First-principles data

## Co$_{3}$RuNb$_{2}$ (P6$_{3}$/mmc), Ru-site Ir, 1 of 6 replaced
r2SCAN results
density of states within about 0.4 eV of the Fermi level: 1.132 states/eV per atom
spin polarisation near the Fermi level: -12.69 %
net spin moment of the cell: 28.05 μB
largest spin moment on one atom: 1.635 μB

## ScSr$_{2}$O$_{3}$Cl (P4/nmm)
HSE06 results
calculated band gap: 5.4 eV

## GdScO3 (P21/m), (010) surface, 7.7 Å film
HSE12s results
calculated band gap: 4.7 eV

## PdMg$_{2}$(100) (I4/mcm), 9.5-Å-thick slab
PBEsol results
density of states within about 0.2 eV of the Fermi level: 0.398 states/eV per atom

## Cu2CdSnS4 (Pmn21), P substituting for S (site 1 of 3), 1 in 16
r2SCAN+D3(BJ) results
calculated widest gap near the Fermi level: 0.392 eV
calculated gap between filled and empty levels: 0.000 eV
experiment: undoped Cu2CdSnS4 (I-42m): band gap = 1.38 eV

## Ti$_{2}$Ge(10$\bar{1}$0) (P$\bar{6}$2m), 17.9-Å-thick slab
r2SCAN+SOC results
remark: doubtful: it includes the strain energy of another functional's geometry
surface energy: 2.3 J/m2

## ZrTiMo2Si4 (Pmm2), neutral O interstitial, 32-atom cell, from the pure elements
optPBE-vdW results
remark: doubtful: it includes the strain energy of another functional's geometry
formation energy: -3.6 eV

## Ba2In2O5 (C2/m)
MACE-MPA-0+D3(BJ) (machine-learned potential) results
shear modulus (Hill average): 37.10 GPa
Young's modulus (Hill average): 95.70 GPa
Poisson's ratio (Hill average): 0.290
longitudinal speed of sound in a polycrystal: 4.533 km/s
transverse speed of sound in a polycrystal: 2.466 km/s
elastic Debye temperature: 314.5 K

## Mn$_{2}$HfO$_{3}$ (P$\bar{6}$2c)
HSE03 results
calculated band gap: 0.0 eV

## Ga$_{2}$Ca$_{2}$O$_{5}$ (Ima2), Ga-site Hf (4-fold site), 1 of 8 replaced
HSE06 results
calculated widest gap near the Fermi level: 3.529 eV
calculated gap between filled and empty levels: 0.000 eV

## NiRu$_{4}$Hf$_{5}$(110) (P4/mmm), 4.5-Å-thick slab
PBEsol results
calculated band gap: 0.0 eV

## Sn$_{4}$Ge$_{3}$ (P1), neutral Ge vacancy (site 6 of 6), Sn-rich case, periodic cell with 28 atoms
PBEsol results
formation energy: 1.6 eV

## IrMoSi (Pnma)
r2SCAN+SOC results
density of states within about 0.4 eV of the Fermi level: 0.681 states/eV per atom

## Ti$_{4}$CP$_{2}$N (P$\bar{3}$m1), P-site S, 1 of 8 replaced
PBEsol results
substitution energy: -1.1 eV

## HfSi$_{2}$C$_{3}$ (P3m1), Si-site Al (site 4 of 4), 6.25% Al doping
PBEsol results
remark: doubtful: the moment doesn't fit the electron count, so bands are partly filled on this k-mesh
net spin moment of the cell: 0.564 μB
largest spin moment on one atom: 0.051 μB

## AgNiCaGe(101) (P4/nmm), 11.0-Å-thick slab
r2SCAN results
work function: 3.4 eV